Calculations on KBaHgSb (F-43m) with DFT-PBEsol (remark: doubtful: two programs disagree under PBEsol) yield an extinction coefficient at 193 nm of 1.534.
Calculations on Ca2LaIr (Cmcm) with SevenNet-0 (machine-learned potential) yield a lowest optical phonon at the zone centre (negative if imaginary) of 40.57 cm⁻¹.
With SevenNet-l3i5+D3(BJ) (machine-learned potential), we obtain for Sr2TiPtO6 (I4/m) (remark: without LO-TO splitting) a highest zone-center phonon frequency of 766 cm⁻¹.
Calculations on YTiCl6 (Fm-3m) with DFT-r2SCAN yield a formation energy of -2.12 eV per atom.
With DFT-HSE06, we obtain for ordered AlSb0.875As0.125 (Fmm2) (remark: doubtful: it includes the strain energy of another functional's geometry) a formation energy of -0.32 eV per atom.
With DFT-PBEsol, we obtain for Na4GaCl5 (C2/m) (+2% biaxial strain in the (001) plane, other dimensions held) a mean electron effective mass of 0.87 electron masses.
With DFT-PBEsol, we obtain for Co5PtCu (I4mm) (+2.25% shear strain between [110] and [001]) a mean distance to the nearest neighbour of 2.432 Å, a shortest distance from Pt to its first shell of neighbours of 2.575 Å and a longest distance from Pt to its first shell of neighbours of 2.684 Å.
With r2SCAN+D3(BJ), we obtain for ScHSSe (Cmc21) (+1% biaxial strain in the (010) plane) a hole mass (harmonic mean over directions) of 0.526 m_e, a median energy of the optical transitions of 5.202 eV, an energy relative to the unstrained cell of 1.424 meV/atom and a mean in-plane stress, positive in tension of 1.099 GPa.
Calculations on Cr4NiGaS8 (F-43m) with DFT-PBEsol yield a volume of 16.4 Å³ per atom.
With DFT-PBEsol, we obtain for ordered Pb2SnS0.5Te2.5 (P3m1) a shear modulus (Hill average) of 27.63 GPa, a Young's modulus (Hill average) of 69.35 GPa, an elastic constant C11 of 81.68 GPa, an elastic constant C12 of 24.20 GPa and an elastic constant C13 of 36.35 GPa.
Calculations on La2Cu2O5 (Pbam) (+2.4% biaxial strain in the (001) plane) with r2SCAN+SOC yield a density of states within about 0.4 eV of the Fermi level of 0.244 states/eV per atom.
With DFT-PBEsol, we obtain for Pd5Au2Cu (I4/mmm) (+2.25% uniaxial strain along [100]) a density of states within about 0.2 eV of the Fermi level of 1.098 states/eV per atom, an energy relative to the unstrained cell of 3.192 meV/atom and a uniaxial stress, positive in tension of 2.948 GPa.
Calculations on ZrPd6Ga (Amm2) (+0.5% biaxial strain in the (001) plane) with DFT-r2SCAN yield a volume of 15.5 Å³ per atom.
With DFT-HSE06, we obtain for Ni8Zn (I4/mmm) a density of states within about 0.2 eV of the Fermi level of 0.221 states/eV per atom, a spin polarisation near the Fermi level of 2.76 % and a largest spin moment on one atom of 0.807 μB.
Calculations on Sn4Ge2Se3Te3 (P2/m) (at 4 GPa) with DFT-r2SCAN yield a lattice constant a of 7.202 Å, a lattice constant b of 4.189 Å, a lattice constant c of 10.34 Å, a density of 6.600 g/cm³, a mean distance to the nearest neighbour of 2.907 Å and a shortest distance from Te to its first shell of neighbours of 2.916 Å.
Calculations on NiLi2Mn2O6 (R3) with PET-OMat-S+D3(BJ) (machine-learned potential) yield a volume of 9.5 Å³ per atom. In experiments on NiLi2Mn2O6 (Cmce), the volume is 9.74 Å³/atom (diffraction).
Calculations on La4In2O (I4/mmm) with DFT-r2SCAN yield a density of states within about 0.2 eV of the Fermi level of 0.592 states/eV per atom, a shear modulus (Hill average) of 26.04 GPa, a Young's modulus (Hill average) of 67.65 GPa, an elastic constant C11 of 108.8 GPa, an elastic constant C12 of 38.30 GPa and an elastic constant C13 of 36.21 GPa.
Calculations on Mn2Co3NiAu2N (Fmm2) (-2.25% biaxial strain in the (001) plane, other dimensions held) with DFT-r2SCAN yield a net magnetic moment of 1.38 μB per atom.
With DFT-r2SCAN, we obtain for TiCdMg2 (P4/mmm) (remark: doubtful: differences from other cells or methods may come from unequal k-meshes, smearings or other settings) a bulk modulus of 66 GPa.
Calculations on TaWMo2C4 (P3m1) (+2% biaxial strain in the (0001) plane) with revTPSS yield a density of states within about 0.2 eV of the Fermi level of 0.349 states/eV per atom.
Calculations on Sr2RuSe4 (I4/mmm) with OFR2 yield a formation energy of -1.08 eV per atom.
Calculations on ordered Cs0.25Rb0.75GdTe2 (R-3m) with TASK yield a net magnetic moment of 1.75 μB per atom.
With DFT-HSE06, we obtain for orthorhombic perovskite SrZrO3 (Pnma) (+2% biaxial strain in the (100) plane) a calculated smallest direct gap of 5.165 eV, an energy relative to the unstrained cell of 10.09 meV/atom and a mean in-plane stress, positive in tension of 5.677 GPa.
Calculations on K3LuMn2O7 (P63/mmc) with PBE+U yield a lattice constant a of 5.922 Å and a lattice constant c of 15.12 Å.
Calculations on Ca2UCdO6 (Fm-3m) with DFT-HSE06 yield a volume of 15.1 Å³ per atom.
Calculations on ordered In0.4Al0.6As0.2P0.8 (R3m) (+1.6% biaxial strain in the (0001) plane) with DFT-PBEsol yield a mean electron effective mass of 0.36 electron masses.
Calculations on SnCd3STe3 (P3m1) (+1.6% biaxial strain in the (11-20) plane, other dimensions held) with DFT-HSE06 yield a calculated smallest direct gap of 1.788 eV, an energy relative to the unstrained cell of 3.398 meV/atom and a mean in-plane stress, positive in tension of 1.135 GPa.
With PBEsol+U, we obtain for Au2ZnSnS4 (I-42m) a reflectance at 589 nm of 25.43 %, a refractive index at 589 nm of 2.902, an extinction coefficient at 589 nm of 0.584, a refractive index at 193 nm of 2.195 and an extinction coefficient at 193 nm of 1.690.
With MEAM (force field), we obtain for Mn3Co2Ni7 (Pmmm) (at 12 GPa) a volume of 10.6 Å³ per atom.
Calculations on WTiSi2C4 (P3m1) (P3m1 order with 10% unlike pairs) with DFT-PBEsol yield a formation energy of 0.04 eV per atom.
With DFT-PBEsol, we obtain for Zr3NiO (Cmcm) (-2% biaxial strain in the (001) plane) a volume of 15.2 Å³ per atom.
With PET-OMat-S (machine-learned potential), we obtain for Nb6AgHg3 (Amm2) a formation energy of 0.14 eV per atom.